* K₂BiAsSnS₆ (space group P3, No. 143), ε_biax = +3% in the (0001) plane, all other strains zero: LDA hole conductivity effective mass (directional harmonic mean) 0.858 m_e, elastic strain energy 12.63 meV/atom, ⟨σ∥⟩ (tension positive) 2.604 GPa
* W3VS5Se3 (space group P3m1), +1% biaxial strain in the (0001) plane: rev-vdW-DF2 lattice parameter a 3.249 Å, lattice parameter c 25.00 Å, density 7.264 g cm⁻³, mean distance to the closest neighbouring atom 2.450 Å, shortest V–X distance (X in the first shell) 2.346 Å, longest V–neighbour distance in the first coordination sphere 2.502 Å
* Ta3VO10 (space group Pm), at 2 GPa: MACE-MPA-0+D3(BJ) (machine-learned potential) atomic volume 11.9 Å3/atom
* La₂ScAlO₆ (space group I4/m, No. 87), 4 GPa: GGA-PBEsol hole conductivity effective mass (directional harmonic mean) 0.949 m_e
* Ru₅Cu₃ (space group Im-3m, No. 229), 4 GPa: GGA-PBEsol atomic volume 12.7 Å3/atom
* Rh: GGA-PBE atomic volume 14.1 Å3/atom; vs experiment: volume = 13.75 Å³/atom (diffraction)
* Ca₂CuFeO₄ (space group P4/mmm, No. 123), (001) in-plane biaxial strain of +1.2%: PBE+rVV10L atomic volume 12.3 Å3/atom
* Pb2ZrTiO6 (space group I4mm), +1.5% uniaxial strain along [001]: LDA computed smallest direct gap 2.659 eV
* Zn3SeTe2 (space group C2221): MACE-MPA-0 (machine-learned potential) atomic volume 27.6 Å3/atom
* Cs₂AuBiI₆ (space group P4/mmm, No. 123): MACE-MPA-0 (machine-learned potential) atomic volume 47.3 Å3/atom
* Sc₂Pd₃Al₃ (space group P-4m2, No. 115): GGA-PBE density of electronic states g(E) within roughly 0.2 eV on either side of the Fermi level 0.732 states/eV per atom
* HfZrN₂ (space group P-6m2, No. 187), ε_biax = -3% in the (0001) plane, all other strains zero: GGA-PBEsol computed bandgap 0.00 eV
* hcp Zn, 15 GPa: PET-OMat-S (machine-learned potential) atomic volume 12.9 Å3/atom; vs experiment: Zn (P63/mmc) at ambient pressure: volume = 15.21 Å³/atom (diffraction)
* FeCo₃Ni₃Ge (space group P4mm, No. 99): PET-OMat-S (machine-learned potential) (remark: without LO-TO splitting) highest optical phonon frequency at Γ 279 cm⁻¹
* marcasite-type FeP₂, (001) in-plane biaxial strain of +1.5%: LDA elastic strain energy 9.070 meV/atom, ⟨σ∥⟩ (tension positive) 8.011 GPa
* yavapaiite-type BaMoP₂O₈, uniaxially strained by +1% along [001]: GGA-PBEsol max. atomic spin moment ms 1.667 μB, elastic strain energy 0.250 meV/atom, uniaxial stress (tension positive) 0.805 GPa; vs experiment: unstrained BaMoP2O8 (monoclinic yavapaiite-type, C2/m): ordered moment = 1.42 μB (for Mo, 1.5 K, neutron powder diffraction)
* Sn2GeSiO8 (space group Cmm2), -3.6% biaxial strain in the (010) plane, other dimensions held: GGA-PBEsol mean distance to the closest neighbouring atom 1.829 Å, shortest Si–X distance (X in the first shell) 1.740 Å, longest Si–neighbour distance in the first coordination sphere 1.844 Å
* W₂Mo₂S₅Se₃ (space group P3m1, No. 156), (0001) in-plane biaxial strain of +2.4%: PET-MAD-S 1.6+D3(BJ) (machine-learned potential) elastic strain energy 17.55 meV/atom, ⟨σ∥⟩ (tension positive) 5.873 GPa
* alpha-Ga₂O₃ (space group R-3c, No. 167), (11-20) in-plane biaxial strain of -0.5%: PET-OMat-S (machine-learned potential) atomic volume 10.0 Å3/atom; vs experiment: unstrained Ga2O3 (C2/m): volume = 10.44 Å³/atom (273 K, diffraction)
* zincblende BeS: PET-OMAD-S (machine-learned potential) atomic volume 14.2 Å3/atom
* YInN2 (space group C2/m), -1% uniaxial strain along [100]: GGA-PBEsol computed smallest direct gap 0.665 eV
* Re3Fe3Pd2 (space group Amm2): GGA-PBEsol atomic volume 13.1 Å3/atom
* ScAlN₂ (space group Pna2₁, No. 33): RPBE (remark: doubtful: it includes the strain energy of another functional's geometry) structural energy difference relative to the C2/m form -77.05 meV/atom
* FeCuB (space group Fdd2, No. 43): GGA-PBE lattice parameter a 8.175 Å, b-axis length 9.407 Å, lattice parameter c 6.223 Å